Calculated properties

Crystal; Space group; System; Method; Remark; Result; lab value
ReMoS4; -; sheet; HSE06@PBE; -; VBM depth below vacuum 5.06 eV; -
monoclinic AlGaSc2N4; Cm; -4.5% (001) biaxial strain, out-of-plane dimension fixed; PBE; -; "total energy per atom referenced to zero strain 76.48 meV/atom; direction-averaged in-plane stress σ_ip (positive for tension) -28.96 GPa"; -
SnSiO4; I-4; -; PBEsol; doubtful; orientationally averaged effective hole mass (harmonic average) 4.517 m_0; -
tetragonal TaSbO5; I4mm; under 4.5 GPa; PBE; -; volume change -3.680 %; -
rhombohedral Al2Ni5Pt; R-3m; -; PBE; doubtful; average DOS within approximately ±0.2 eV of the Fermi level 0.770 states/eV per atom; -
tetragonal AlGaSb2; P-4m2; -; r2SCAN; without LO-TO splitting; ω_max(Γ) 331 cm⁻¹; -
rhombohedral Pb4SSeTe2; R3m; -; PBEsol; -; ΔE_f -0.28 eV/atom; -
wurtzite ZnSe; P6_3mc; +1% biaxial strain parallel to (0001); PBEsol; without LO-TO splitting; ω_max(Γ) 212 cm⁻¹; unstrained ZnSe (zinc blende, F-43m): highest zone-centre phonon 205 cm⁻¹ (powder, 300 K, Raman scattering)
Pb3Zr2HfO9; Pm; on the lattice of Pb3Zr2TiO9; HSE06; -; theoretical electronic band gap 3.49 eV; -
RuNiAl2; P4/mmm; +0.8% biaxial strain in the (001) plane; PBE; -; cell volume per atom 13.0 Å³/atom; -
cubic SrI2; Fm-3m; -; PW91; -; "Poisson's ratio ν_H in the Hill approximation 0.357; polycrystalline P-wave velocity 2.818 km s⁻¹; shear sound speed (polycrystalline) 1.327 km s⁻¹; θ_D from the mean sound velocity 126.3 K"; -
tetragonal CuO; P4/nmm; -; vdW-DF-C09; doubtful: it relaxed to a cell whose proportions differ from the given one's by over 8%; ΔE_f -0.55 eV/atom; CuO (C2/c): formation enthalpy -157 kJ/mol (298 K)
trigonal InBP2; P3m1; -; revPBE; -; average DOS within approximately ±0.2 eV of the Fermi level 0.080 states/eV per atom; -
monoclinic CrNa3B2O6; P2_1/c; -; PBE+U; -; cell volume per atom 11.2 Å³/atom; -
BaAg2S2; P-3m1; -; PBE; -; effective mass of electrons 0.16 m_0; -
monoclinic TiW2HfSi4; Pm; -; PET-OMat-S (machine-learned potential); -; "polycrystalline shear modulus in the Voigt-Reuss-Hill approximation 89.07 GPa; isotropic Young's modulus in the Voigt–Reuss–Hill (VRH) scheme 229.6 GPa; Poisson's ratio ν_H in the Hill approximation 0.289; polycrystalline P-wave velocity 5.563 km s⁻¹; shear sound speed (polycrystalline) 3.031 km s⁻¹; θ_D from the mean sound velocity 407.0 K"; -
rock-salt InN; Fm-3m; -; PBE; -; cell volume per atom 13.0 Å³/atom; InN (P63mc): volume 15.39 Å³/atom (diffraction)
ceria (CeO2); -; -; r2SCAN; -; cell volume per atom 13.4 Å³/atom; volume 13.18 Å³/atom (298 K, diffraction)
cubic perovskite FeKF3; -; -; PBE; not the ground state; magnetic moment 0.00 Bohr magnetons per atom; -
tetragonal NiFe4B2As; I4/mcm; -; PBE; -; ΔE_f -0.22 eV/atom; -
rhombohedral Al4P2AsSb; R3m; -; PET-OMat-S (machine-learned potential); -; "elastic modulus C44 32.32 GPa; Poisson's ratio ν_H in the Hill approximation 0.267; Vickers hardness (empirical model) 5.462 GPa; polycrystalline P-wave velocity 5.946 km s⁻¹; shear sound speed (polycrystalline) 3.351 km s⁻¹; θ_D from the mean sound velocity 386.8 K"; -
trigonal MgGe2ZrO5; P3m1; +1.5% biaxial strain parallel to (0001); rVV10; -; effective mass of electrons 0.84 m_0; -
L12 Ga3Sc; Pm-3m; -; PBE; -; "volumetric mass density 6.012 g/cm^3; ⟨d_NN⟩ 2.917 Å; lattice constant a 4.125 Å; mean bond length between the Ga site and its 12 nearest neighbours 2.917 Å"; a = 4.092 Å (cubic AuCu3-type, powder X-ray diffraction)
monoclinic Sn2In2CuAg3; Pm; -; PBE; -; "lattice constant a 5.766 Å; lattice constant b 4.405 Å; c-axis length 6.750 Å; volumetric mass density 8.274 g/cm^3; ⟨d_NN⟩ 2.811 Å; lattice parameter β (conventional cell) 91.31 °"; -
monoclinic AlGaScY2N5; Cm; uniaxial [100] strain of -0.75%; PET-OMAD-S (machine-learned potential); -; cell volume per atom 11.6 Å³/atom; -
TaMo; Cmmm; -; PBEsol; -; "volumetric mass density 14.06 g/cm^3; ⟨d_NN⟩ 2.733 Å; lattice constant a 3.196 Å; lattice constant b 4.616 Å; c-axis length 4.433 Å; mean bond length between the Ta site and its 8 nearest neighbours 2.770 Å"; -
AlSc2InN4; I4/mmm; -; PBEsol; doubtful; "lowest optical-branch frequency at the BZ center (negative for an imaginary mode) -63.67 cm⁻¹; average high-frequency dielectric constant 9.492"; -
Nb4N; Pm-3m; -; r2SCAN; -; cell volume per atom 15.8 Å³/atom; -
orthorhombic Sn2MgO3; Cmc2_1; -; PBEsol; -; theoretical E_g^dir 1.684 eV; -
tetragonal TiZrSr2O6; I4/m; -; PBE; -; ΔE_f -3.20 eV/atom; -
PbBi2Se4; -; sheet; r2SCAN; -; effective mass of electrons 0.13 m_0; -
orthorhombic B5Sb3As2; Imm2; -; PBE0@PBE; -; theoretical E_g^dir 1.982 eV; -